First-principles data

r2SCAN run on Ta6CN2 (P-31m, trigonal) finished: V/N = 13.4 A^3/atom
r2SCAN run on hexagonal gadolinium sesquioxide (P-3m1, trigonal) finished: V/N = 14.2 A^3/atom; vs experimental value: Gd2O3 (Ia-3): volume = 15.70 Å³/atom (diffraction)
r2SCAN run on orthorhombic lithium selenoindate finished: V/N = 26.4 A^3/atom
r2SCAN run on DyNi2BeSi (I4mm) finished: V/N = 13.9 A^3/atom
r2SCAN+rVV10 run on TiHg2O4 (Fddd, orthorhombic) finished: V/N = 15.1 A^3/atom
r2SCAN run on SnNiTi2 (P-4m2, tetragonal) finished: V/N = 17.1 A^3/atom
r2SCAN run on Mg3Li (Fm-3m, cubic) finished: V/N = 21.3 A^3/atom
r2SCAN run on PtScLa (I4/mmm, tetragonal) finished: V/N = 24.7 A^3/atom